Q: What does GGA-PBEsol give for Rb3TaO8 (I-42m) (remark: without LO-TO splitting)?
A: The top optical phonon is 903 cm⁻¹.
In experiments on it, the highest zone-centre phonon is 831 cm⁻¹ (powder, room-temperature Raman).

Q: What does DFT-LDA give for the Pt-Cu-Al compound Pt2CuAl (P4/mmm) (+3.6% uniaxial strain along [001], other dimensions held) (remark: without LO-TO splitting)?
A: The top optical phonon is 245 cm⁻¹.

Task: estimate the r²SCAN result for the Zn-Al compound ZnAl (R-3m) (remark: without LO-TO splitting).
Answer: top optical phonon 289 cm⁻¹

Task: estimate the GFN1-xTB (tight binding) result for CuPt-ordered GaAlAs2 (R3m) (-2.25% uniaxial strain along [0001], other dimensions held) (remark: without LO-TO splitting).
Answer: top optical phonon 340 cm⁻¹

Task: estimate the PBE+D3(BJ) result for HfSSe (P3m1) (-3% uniaxial strain along [0001]) (remark: without LO-TO splitting).
Answer: top optical phonon 305 cm⁻¹

Q: What does GGA-PBEsol give for aphthitalite (K3NaS2O8) (+2.4% biaxial strain in the (10-10) plane, other dimensions held) (remark: without LO-TO splitting)?
A: The top optical phonon is 1148 cm⁻¹.

Task: estimate the MACE-MPA-0 (machine-learned potential) result for the zirconium niobium hydride ZrNb2H4 (I41/a) (remark: without LO-TO splitting).
Answer: top optical phonon 1253 cm⁻¹

Task: estimate the MACE-MPA-0 (machine-learned potential) result for rutile TiO2 (P42/mnm) (+2.25% biaxial strain in the (001) plane) (remark: without LO-TO splitting).
Answer: top optical phonon 719 cm⁻¹
In experiments on unstrained TiO2 (rutile, P42/mnm), the highest zone-centre phonon is 24.78 THz (B2g mode, Raman scattering).

Q: What does SevenNet-l3i5 (machine-learned potential) give for the magnesium mercury fluoride MgHgF4 (Cmmm) (remark: without LO-TO splitting)?
A: The top optical phonon is 467 cm⁻¹.

Q: What does PET-OMat-S (machine-learned potential) give for GeSi4C5 (R3m) (remark: without LO-TO splitting)?
A: The top optical phonon is 901 cm⁻¹.

Q: What does vdW-DF-C09 give for Ruddlesden-Popper Ba2SnO4 (-1.2% biaxial strain in the (001) plane) (remark: without LO-TO splitting)?
A: The top optical phonon is 664 cm⁻¹.

Q: What does PET-OMat-S (machine-learned potential) give for the rubidium lithium telluride Rb2LiTe3 (Cmcm) (remark: without LO-TO splitting)?
A: The top optical phonon is 372 cm⁻¹.

Task: estimate the PET-OMat-S (machine-learned potential) result for Mn2SiTeO7 (Cm) (remark: without LO-TO splitting).
Answer: top optical phonon 824 cm⁻¹

Task: estimate the SevenNet-0 (machine-learned potential) result for GeSi2 (P-3m1) (-1% biaxial strain in the (0001) plane) (remark: without LO-TO splitting).
Answer: top optical phonon 397 cm⁻¹

Q: What does MACE-MPA-0 (machine-learned potential) give for the hafnium titanium vanadium oxide HfTi2VO8 (P2) (remark: without LO-TO splitting)?
A: The top optical phonon is 761 cm⁻¹.

Task: estimate the GGA-PBEsol result for the aluminum gallium phosphide AlGa3P4 (P-43m) (-1.5% biaxial strain in the (001) plane) (remark: without LO-TO splitting).
Answer: top optical phonon 442 cm⁻¹